GGA-PBEsol run on Heusler TiCo₂Al finished: density of states within about 0.4 eV of the Fermi level = 0.578 states/eV per atom, spin polarisation near the Fermi level = 38.18 %, largest spin moment on one atom = 0.573 μB [experiment: ordered moment 0.35 μB (for Co)]
r²SCAN run on tetratantalum hafnium pentacarbide (HfTa₄C₅) in I4/m, B_C (next to 2 Hf and 4 Ta), 1 in 15 finished: density of states within about 0.4 eV of the Fermi level = 0.282 states/eV per atom
WC run on PtSTe in P2₁/m, neutral Vac_Pt, 24-atom cell finished: density of states within about 0.4 eV of the Fermi level = 0.381 states/eV per atom
HSEsol run on TiFeSi in Pnma, neutral Fe vacancy, 24-atom cell finished: density of states within about 0.4 eV of the Fermi level = 0.296 states/eV per atom
GGA-PBEsol run on TiMoNi2Al4 in Pmm2, neutral Ni-on-Al antisite (next to 6 Al, 4 Mo and 2 Ni), 32-atom cell finished: density of states within about 0.4 eV of the Fermi level = 0.686 states/eV per atom, spin polarisation near the Fermi level = 2.20 %, net spin moment of the cell = 0.802 μB, largest spin moment on one atom = 0.181 μB
MS-B86bl run on Zr₂Se₃Te in C2/m finished: density of states within about 0.4 eV of the Fermi level = 0.160 states/eV per atom
r²SCAN run on Y₃As₂Bi in P3̄m1 finished: density of states within about 0.4 eV of the Fermi level = 0.164 states/eV per atom
HSE run on Heusler NbRu₂Al, Li_Nb, 25% Li finished: density of states within about 0.4 eV of the Fermi level = 0.405 states/eV per atom
GGA-PBEsol run on YTiGe in I4/mmm, neutral Ge vacancy, 30-atom cell finished: density of states within about 0.4 eV of the Fermi level = 1.216 states/eV per atom, spin polarisation near the Fermi level = -2.58 %, net spin moment of the cell = 9.909 μB, largest spin moment on one atom = 0.569 μB
r²SCAN run on HfZrMoIr in F4̄3m finished: density of states within about 0.4 eV of the Fermi level = 0.802 states/eV per atom
GGA-PBEsol run on CsRbNbI₆ in F4̄3m finished: density of states within about 0.4 eV of the Fermi level = 0.715 states/eV per atom
GGA-PBEsol run on SrRh₆Sb₃As in P6̄m2, Pt_Rh (11-fold site), 1 in 18 finished: density of states within about 0.4 eV of the Fermi level = 0.469 states/eV per atom
vdW-DF3-opt1 run on Pd6Cu2B in Fm-3m, Ag substituting for Pd, 1 in 24 (remark: doubtful) finished: density of states within about 0.4 eV of the Fermi level = 0.576 states/eV per atom
GGA-PBEsol run on AuAl in I4/mcm finished: density of states within about 0.4 eV of the Fermi level = 0.276 states/eV per atom
r2SCAN+rVV10 run on TaMoIr₄Co₂ in Pm finished: density of states within about 0.4 eV of the Fermi level = 0.646 states/eV per atom
GGA-PBEsol run on Fe₅Ga₃ in Cmmm finished: density of states within about 0.4 eV of the Fermi level = 0.876 states/eV per atom, spin polarisation near the Fermi level = -56.79 %, largest spin moment on one atom = 2.055 μB